Simulation summary

PET-MAD-S 1.6 (machine-learned potential) predicts that Sc2TlP3 (P-6m2) (at 5 GPa) has an average volume per atom of 20 Å^3/atom.

DFT-PBE gives Li2CuMn3O8 (R-3m, no. 166) (remark: doubtful) a theoretical VBM–CBM gap of 0.0 eV.

DFT-HSE06 gives Janus SnSSe (P3m1) a theoretical VBM–CBM gap of 1.5 eV. Experiment gives SnSSe (alloy, P-3m1) a band gap of 1.59 eV (nanostructure, diffuse reflectance).

DFT (LDA) predicts that ordered Hf0.5Zr0.5 (P-6m2, no. 187) (+1% biaxial strain parallel to (0001)) has a wavenumber of the lowest-lying optical phonon at the Brillouin zone centre (negative if imaginary) of 75.88 1/cm.

r2SCAN+D3(BJ) predicts that SnSbCl (P3m1, no. 156) (at 4 GPa) has an average volume per atom of 27 Å^3/atom.

DFT-PBE predicts that PdAuPb4 (I422, no. 97) (+2.4% biaxial strain parallel to (001)) has a density of electronic states g(E) within roughly 0.2 eV on either side of the Fermi level of 0.479 states/eV per atom and a mean biaxial stress (tension positive) of 1.549 GPa.

DFT-PBE gives δ-TaN (Fm-3m) an average volume per atom of 11 Å^3/atom. As measured, TaN (P6/mmm) has a volume of 11.31 Å³/atom (diffraction).

r2SCAN+D3(BJ) predicts that RuS2 (ruthenium disulphide) (Pnnm, no. 58) has a theoretical smallest direct gap of 1.703 eV. In experiments on RuS2 (Pa-3), the smallest direct gap is 1.85 eV.

DFT-PBE gives ZrSi2NbN4 (Cmmm, no. 65) a heat of formation of -0.4 eV per atom.

DFT-r2SCAN predicts that HgTl2Te4 (I-4) has an average volume per atom of 37 Å^3/atom.

DFT-PBEsol predicts that fluoroperovskite cesium calcium fluoride has a heat of formation of -3.5 eV per atom.

HSE06@PBE gives LaTaN2O (Fmmm) a theoretical VBM–CBM gap of 1.8 eV. As measured, LaTaN2O (phase not stated) has an optical gap of 2.0 eV (powder, diffuse reflectance onset).